DSH gives WMoS4 (P-6m2) (P-6m2 order with 0% unlike pairs) a theoretical band gap E_g of 1.58 eV. In experiments on WMoS4 (alloy, P63/mmc), the band gap is 1.4 eV (photoluminescence at ambient conditions).
DFT-PBEsol gives Sn₃TiS₈ (R-3m, no. 166) a theoretical minimum direct band gap of 0.480 eV.
optPBE-vdW predicts that HfTe (P4/nmm, no. 129) (+2.4% biaxial strain parallel to (001)) has a density of electronic states g(E) within roughly 0.2 eV on either side of the Fermi level of 0.665 states/eV per atom, a mean carrier speed at the Fermi energy of 2.905 10⁵ m/s, a strain-induced change in total energy of 17.13 meV/atom and a direction-averaged in-plane stress σ_ip (positive for tension) of 4.381 GPa.
DFT-r2SCAN gives K₂RbFrCl₄ (P2/m, no. 10) (keeping the CsRbK₂Cl₄ lattice) a median of the energy distribution of optical transitions of 11.13 eV.